Calculated properties

BiSc(BO3)2 [R-3] | r2SCAN (remark: without LO-TO splitting) | maximum zone-center phonon frequency (no LO-TO splitting) 1241 1/cm
orthorhombic LaSi3N5 [P212121] | r2SCAN (remark: without LO-TO splitting) | maximum zone-center phonon frequency (no LO-TO splitting) 1195 1/cm
CaMn(HAsO4)2·2H2O [P-1] | r2SCAN+U+rVV10 (remark: without LO-TO splitting) | maximum zone-center phonon frequency (no LO-TO splitting) 3650 1/cm
orthorhombic BaAg2TeSe4 [I222] | r2SCAN+rVV10 (remark: has imaginary modes; without LO-TO splitting) | maximum zone-center phonon frequency (no LO-TO splitting) 194 1/cm
CsCa(N3)3·H2O [P-1] | r2SCAN (remark: without LO-TO splitting) | maximum zone-center phonon frequency (no LO-TO splitting) 3535 1/cm
hexagonal Y2O2S [P-3m1] | r2SCAN (remark: without LO-TO splitting) | maximum zone-center phonon frequency (no LO-TO splitting) 470 1/cm
tetragonal ammonium tetrafluoroaluminate [P42/mbc] | r2SCAN+rVV10 (remark: without LO-TO splitting) | maximum zone-center phonon frequency (no LO-TO splitting) 3361 1/cm
monoclinic Tl2ZrSe3 [P21/m] | r2SCAN+rVV10 (remark: without LO-TO splitting) | maximum zone-center phonon frequency (no LO-TO splitting) 227 1/cm
rhombohedral GST-427 [R-3m] | r2SCAN+rVV10 (remark: has imaginary modes; without LO-TO splitting) | maximum zone-center phonon frequency (no LO-TO splitting) 174 1/cm
beta-gallium(III) oxide | r2SCAN (remark: without LO-TO splitting) | maximum zone-center phonon frequency (no LO-TO splitting) 761 1/cm; vs experiment: highest zone-centre phonon 766.7 cm⁻¹ (monoclinic beta, single crystal, 300 K, Raman scattering)
monoclinic CaMgCrO4F [C2/c] | r2SCAN+U (remark: has imaginary modes; without LO-TO splitting) | maximum zone-center phonon frequency (no LO-TO splitting) 877 1/cm
rhombohedral InGaCr2O6 [R3] | r2SCAN+U (remark: without LO-TO splitting) | maximum zone-center phonon frequency (no LO-TO splitting) 665 1/cm
orthorhombic MnGa2MoO8 [Cmmm] | r2SCAN+U (remark: has imaginary modes; without LO-TO splitting) | maximum zone-center phonon frequency (no LO-TO splitting) 843 1/cm
orthorhombic C6ON2S4F [Cmc21] | r2SCAN+rVV10 (remark: without LO-TO splitting) | maximum zone-center phonon frequency (no LO-TO splitting) 1557 1/cm
triclinic C8H6O2N2S4 [P-1] | r2SCAN+rVV10 (remark: without LO-TO splitting) | maximum zone-center phonon frequency (no LO-TO splitting) 3146 1/cm
orthorhombic Sr2MgAsP [Cmc21] | r2SCAN+rVV10 (remark: without LO-TO splitting) | maximum zone-center phonon frequency (no LO-TO splitting) 321 1/cm